When Ge2SnN4 (R3m) is calculated with PET-OMat-S (machine-learned potential), the cell volume per atom is 11 Å3/atom.

We ran PET-OMAD-S (machine-learned potential) on wurtzite zinc(II) sulfide (P63mc) and found that its cell volume per atom is 19 Å3/atom. In the lab, ZnS (P63mc) shows a volume of 19.81 Å³/atom (diffraction).

When CaSr3As2H2 (Fmmm) is calculated with PBEsol, the cell volume per atom is 25 Å3/atom.

When ZnHgMgTe3 (Imm2) is calculated with PBEsol, the cell volume per atom is 32 Å3/atom.